Calculated properties

Crystal  Space group  Case  Functional  Volume [Å³ per atom]  measured
ZrCo6Ge6  P6/mmm  -  DFT (r2SCAN)  12.9  volume 13.32 Å³/atom (diffraction)
CaZn2O3  P3m1  -  DFT (r2SCAN)  13.7  -
ordered NaCl0.5Br0.5  R-3m  -  PBE+D3(BJ)  23.8  -
ferroelectric lithium niobate  R3c  +0.5% strain applied along the [1-100] axis  DFT (PBE)  10.9  unstrained LiNbO3 (R3c): volume 10.62 Å³/atom (293 K, diffraction)